With PET-OMAD-S (machine-learned potential), we obtain for GeSn$_5$ [P3m1] (-4.5% uniaxial strain along [0001]) a volume per atom of 32.1 A^3/atom. With DFT-PBEsol, we obtain for InScN$_2$ [P4/mmm] (+1.5% uniaxial strain along [001]) a volume per atom of 12.0 A^3/atom. With DFT-PBE, we obtain for Li$_3$AsO$_4$ (lithium orthoarsenate) [Pmn2$_1$] a volume per atom of 10.8 A^3/atom. With DFT-r2SCAN, we obtain for Al$_2$PAs [R3m] (+4.5% biaxial strain in the (0001) plane) a volume per atom of 23.2 A^3/atom. Calculations on Zn$_2$STe [P3m1] with Stillinger-Weber (force field) yield a volume per atom of 24.3 A^3/atom. Calculations on Si2GeSn [P3m1] (+1.6% biaxial strain in the (11-20) plane) with DFT-PBEsol yield a volume per atom of 24.2 A^3/atom. Calculations on AuCu3-type ScIn3 [Pm-3m] with PET-OMat-S (machine-learned potential) yield a volume per atom of 23.5 A^3/atom. As measured, it has a volume of 22.18 Å³/atom (diffraction). Calculations on Ni$_2$PtFe [Pmm2] (+1.5% uniaxial strain along [100]) with EAM (force field) yield a volume per atom of 11.8 A^3/atom.